{"compound": "Bi2O2Se", "space_group": "I4/mmm", "method": "PBEsol", "ε∞": 12.9, "measured": "electronic permittivity = 13.3 (single crystal, in the basal plane, infrared reflectivity fit)"}
{"compound": "BiMg2VO6", "space_group": "Pnma", "method": "r²SCAN+D3", "ε∞": 3.81}
{"compound": "rock salt RbBr", "method": "r²SCAN+rVV10", "ε∞": 2.46, "measured": "electronic permittivity = 2.34 (square of refractive index)"}
{"compound": "scheelite-type NaIO4", "method": "PBE+D3", "ε∞": 3.25}
{"compound": "fergusonite SmNbO4", "method": "LDA", "ε∞": 4.98}
{"compound": "zinc-blende CuCl", "space_group": "F-43m", "method": "revPBE", "ε∞": 4.96, "measured": "electronic permittivity = 3.7"}
{"compound": "double perovskite Ba2ZnWO6", "system": "cell and ions relaxed in r2SCAN+rVV10", "method": "r²SCAN", "ε∞": 4.58}
{"compound": "chalcopyrite AgGaSe2", "space_group": "I-42d", "system": "on the r2SCAN structure", "method": "r²SCAN with independent particles and HSE06's gap", "ε∞": 7.17, "measured": "electronic permittivity = 6.8 (chalcopyrite)"}
{"compound": "wolframite-type MnMoO4", "space_group": "P2/c", "system": "on the r2SCAN+D3 structure", "method": "HSE06", "remark": "on the structure from r²SCAN+D3", "ε∞": 6.35}
{"compound": "KTiO(AsO4)", "space_group": "Pna21", "method": "PBE+D3", "ε∞": 3.80}
{"compound": "2H-MoSe2", "space_group": "P63/mmc", "method": "PBE+D3", "ε∞": 14.3, "measured": "electronic permittivity = 17.1 (2H, in the basal plane, infrared reflectivity)"}
{"compound": "BaSm2ZnO5", "space_group": "Pnma", "system": "geometry optimized at the r²SCAN-D4 level", "method": "r²SCAN", "ε∞": 4.32}